r2SCAN run on Ti3Al (P63/mmc) finished: cell volume per atom = 16.6 Å^3/atom; vs observed: volume = 16.72 Å³/atom (300 K, diffraction)
r2SCAN+rVV10 run on Hf3Ni3As4 (I-43d) finished: density ρ = 10.78 g/cc, decomposition energy (negative if stable) = -18 meV per atom, cohesive energy = 5.60 eV per atom
r2SCAN, with a whole hole run on Sr2RuNbO6 (I4122), element: O, hole: whole finished: σ_abs at the first O K-edge XAS peak (FCH) = 0.734 Mb
HSE06 run on chalcopyrite beryllium silicon nitride finished: theoretical E_g^dir = 4.87 eV
PBEsol run on orthorhombic MgAu₃Al₅ (Imm2, #44) finished: net spin moment = 0.00 Bohr magnetons per atom
PBEsol run on cubic Ti₁₂Mn₁₂N₅ (F4̄3m, #216) finished: cell volume per atom = 11.5 Å^3/atom
r2SCAN run on tetragonal CsAgI₂ (I4/mcm, #140) finished: bulk modulus K = 15 GPa
r2SCAN+rVV10 run on orthorhombic Mg₃O₂Se (Imm2, #44) finished: density ρ = 3.45 g/cc, decomposition energy (negative if stable) = 82 meV per atom, cohesive energy = 4.73 eV per atom
r2SCAN run on orthorhombic LiTa₃N₄ (010) (Pnnm, #58) finished: E_vac − E_F = 3.58 eV
r2SCAN run on monoclinic SrCuS₂O₆ (P2₁, #4) finished: ΔH_f = -1.79 eV per atom
a test of r2SCAN+U's magnetic order (no splitting calculated) run on monoclinic ScMoO₂ (C2/c, #15) (remark: not an altermagnet) finished: HSE06 mean altermagnetic band splitting = 0.000 eV
r2SCAN+U run on triclinic Na₄MnO₄ (P1̄, #2) finished: density ρ = 2.93 g/cc, decomposition energy (negative if stable) = 27 meV per atom
r2SCAN run on orthorhombic Mn₂Rh₂H (Cmce, #64) finished: shear modulus μ = 84 GPa, elastic modulus = 215 GPa
r2SCAN+U run on trigonal Mg₅Mo₂O₈ (P3̄, #147) finished: theoretical E_g^dir = 3.33 eV
r2SCAN+DMFT at 300 K with a fixed double counting, paramagnetic run on tetragonal Y₂Fe₃CoSi₄ (P4/nmm, #129), double counting: fixed, bands: r2scan, kelvin: 300 finished: theoretical paramagnetic-phase band gap from dynamical mean-field theory = 0.0 eV, largest long-lived local moment along one axis in paramagnetic DMFT = 0.85 μB, largest single-axis instantaneous local moment from dynamical mean-field theory = 1.97 μB
r2SCAN+U+rVV10 run on monoclinic FeBrCl₂ (C2/c, #15) finished: max. atomic moment = 3.91 μB, saturation magnetisation μ_0M_s = 0.00 T
the RPA on formation and cohesion (on r2SCAN's orbitals) run on orthorhombic Pd₆In₅ (Immm, #71) (remark: from fcc In) finished: ACFDT-RPA formation energy = -0.51 eV per atom
r2SCAN run on V₂SnC MAX phase (remark: the magnetic order is undecided) finished: max. atomic moment = 0.31 μB, saturation magnetisation μ_0M_s = 0.00 T, magnitude of the spin polarisation of the Fermi-level density of states = 0.00 %, lowest energy among non-FM spin configurations, referenced to FM = -1 meV per magnetic atom
r2SCAN+rVV10 run on triclinic PtWCl₆ (P1̄, #2) finished: density ρ = 4.56 g/cc, decomposition energy (negative if stable) = 136 meV per atom, cohesive energy = 3.64 eV per atom
r2SCAN+rVV10 run on tetragonal KNbMoO₆ (P4bm, #100) finished: net spin moment = 0.00 Bohr magnetons per atom
r2SCAN+rVV10 run on Fe5AgSe2 (P4/mmm) (remark: the magnetic order is undecided) finished: max. atomic moment = 3.09 μB, saturation magnetisation μ_0M_s = 1.23 T, magnitude of the spin polarisation of the Fermi-level density of states = 51 %, lowest energy among non-FM spin configurations, referenced to FM = 0.0 meV per magnetic atom
r2SCAN+rVV10 run on tetragonal Bi₂FeMoO₇ (110) (P4₁, #76) finished: E_surf = 0.82 J/m²
r2SCAN+DMFT at 600 K, paramagnetic run on perovskite LaNiO₃ (R3̄c, #167) finished: largest single-axis instantaneous local moment from dynamical mean-field theory = 1.33 μB, largest long-lived local moment along one axis in paramagnetic DMFT = 0.50 μB, theoretical energy gap of the paramagnetic state from dynamical mean-field theory = 0.0 eV; vs observed: band gap = 0 eV (a metal, no gap)
r2SCAN run on rhombohedral AuRhO₂ (011̄2) (R3̄m, #166) finished: ionisation energy = 4.87 eV
r2SCAN+rVV10 run on trigonal NiAlAsSe (P3m1, #156) finished: decomposition energy (negative if stable) = 80 meV per atom, DOS at the Fermi level = 0.30 per eV per atom
r2SCAN+rVV10 run on Ta4SnAs5 (C2/m) finished: density ρ = 10.74 g/cc, decomposition energy (negative if stable) = 64 meV per atom, cohesive energy = 5.71 eV per atom, DOS at the Fermi level = 0.21 per eV per atom
r2SCAN+rVV10 run on ZrSeS2 (P21/m) finished: shear modulus μ = 24 GPa, elastic modulus = 60 GPa
r2SCAN+rVV10 run on monoclinic ScAl₄Bi₄ (P2₁/c, #14) finished: net spin moment = 0.00 Bohr magnetons per atom
r2SCAN+rVV10 run on triclinic IrP₂O₅ (P1, #1) finished: ΔH_f = -1.81 eV per atom
r2SCAN+rVV10 run on monoclinic Ti₂Ni₄P₃ (Pm, #6) finished: decomposition energy (negative if stable) = 1 meV per atom, cohesive energy = 5.41 eV per atom, DOS at the Fermi level = 0.54 per eV per atom
r2SCAN run on monoclinic SrCuIn₅ (C2/c, #15) finished: ΔH_f = -0.31 eV per atom
r2SCAN+U run on orthorhombic copper metasilicate (Pmma, #51) finished: bulk modulus K = 50 GPa